Simulation summary

1. alamosite (PbSiO₃): RPBE formation energy -2.04 eV per atom; vs measured: formation enthalpy = -273.83 kcal/mol (alamosite)
2. B2 NiAl (Pm-3m): PBE formation energy -0.65 eV per atom; vs measured: formation enthalpy = -28.3 kcal/mol (CsCl type, 298 K)
3. CsLu₇Se₁₁ (Cmce): r²SCAN0 lattice constant a 15.994 Å, lattice constant b 13.911 Å, lattice constant c 19.586 Å; vs measured: a = 15.849, b = 13.858, c = 19.509 Å (293 K, diffraction, on the paper's own axes)
4. ZrGeO₄ (I4₁/a): r2SCAN volume 10.5 Å³ per atom; vs measured: volume = 10.41 Å³/atom (diffraction)
5. LuCoC2 (Amm2): revPBE+D3 spin moment of Co 0.00 μB
6. alpha-Ta₂C (P-3m1): LAK formation energy -0.68 eV per atom; vs measured: formation enthalpy = -210 kJ/mol (298.15 K)
7. Li₂WO₄-I: r2SCAN volume 13.5 Å³ per atom; vs measured: volume = 13.61 Å³/atom (diffraction)
8. iron pyrite (FeS₂): PBE0 spin moment of Fe 0.00 μB